Computed values

crystal  symmetry  system  method  calculated E<sub>g</sub> (direct) [eV]  measured
cesium gallium selenide (CsGaSe<sub>3</sub>)  Cc  [100]–[010] shear strain: +4.5%  AK13  2.859  unstrained CsGaSe3 (monoclinic, one-dimensional chains with diselenide units, P21/c): band gap 2.17 eV (powder, UV/vis diffuse reflectance)
Cs3KRb2Se6  Imm2  -  hybrid DFT (HSE06)  2.472  -
ordered SrSe<sub>0.25</sub>Te<sub>0.75</sub>  Cmmm  +1.2% uniaxial strain parallel to [100]  PBEsol+D3  1.655  -
rubidium vanadium telluride (Rb<sub>3</sub>VTe<sub>4</sub>)  I-43m  -  HSE03  1.345  -